First-principles data

PET-MAD-S 1.6 (machine-learned potential) predicts that molybdenum monoarsenide (MoAs) (space group I41md) has a volume of 16 Å³/atom. r2SCAN+rVV10 gives platinum(IV) sulfide (PtS2) (space group P-3m1) (remark: doubtful: it relaxed to a cell whose proportions differ from the given one's by over 8%) a volume of 19 Å³/atom. When PtS2 (P-3m1) is measured, the volume is 18.26 Å³/atom (diffraction).